Computed values

tetragonal Au8 Mn4 Pd3 (P4/mmm, No. 123) was studied in r2SCAN meta-GGA, where its net spin moment equals 1.22 Bohr magnetons per atom. Within r2SCAN+rVV10, Tl3Bi3PaS8 (R-3m) is found to have a net spin moment of 0.00 Bohr magnetons per atom. Ti2CoPd (P4/mmm) was studied in r2SCAN meta-GGA, where its net spin moment equals 0.00 Bohr magnetons per atom. Within r2SCAN meta-GGA, tetragonal Fe3 Mn1 Rh12 (P4/mmm, No. 123) is found to have a net spin moment of 0.57 Bohr magnetons per atom. WMn3Pd12 (P4/mmm) was studied in r2SCAN meta-GGA, where its net spin moment equals 0.89 Bohr magnetons per atom. rhombohedral Cd1 Cl6 K2 Ni1 (R3̄m, No. 166) was studied in r2SCAN+U+rVV10, where its net spin moment equals 0.00 Bohr magnetons per atom. Within r2SCAN meta-GGA, MnFeNiSn (F-43m) is found to have a net spin moment of 1.17 Bohr magnetons per atom. As measured, MnFeNiSn (alloy, disordered quaternary Heusler, F-43m) has a saturation moment per atom of 1.045 μB (magnetisation). rhombohedral F6 K1 Rb4 (R3̄c, No. 167) was studied in r2SCAN meta-GGA, where its net spin moment equals 0.09 Bohr magnetons per atom. Within r2SCAN+U, Li4LaCu3F12 (Im-3) is found to have a net spin moment of 0.10 Bohr magnetons per atom. tetragonal Mn8 N1 (I4/mmm, No. 139) was studied in r2SCAN meta-GGA, where its net spin moment equals 0.03 Bohr magnetons per atom. Within r2SCAN meta-GGA, Ca2MnPt3 (R-3m) is found to have a net spin moment of 0.00 Bohr magnetons per atom. Within r2SCAN+U, triclinic Ca1 O14 P4 V2 (P1̄, No. 2) is found to have a net spin moment of 0.19 Bohr magnetons per atom. cubic Al1 Fe4 Ta1 (F4̄3m, No. 216) was studied in r2SCAN meta-GGA, where its net spin moment equals 1.28 Bohr magnetons per atom. Within r2SCAN meta-GGA, trigonal Mo1 Ta2 Ti6 (P3̄, No. 147) is found to have a net spin moment of 0.00 Bohr magnetons per atom. Within r2SCAN meta-GGA, BaSr2Al (P4mm) is found to have a net spin moment of 0.00 Bohr magnetons per atom. Cu6VWSe8 (F-43m) was studied in r2SCAN meta-GGA, where its net spin moment equals 0.06 Bohr magnetons per atom.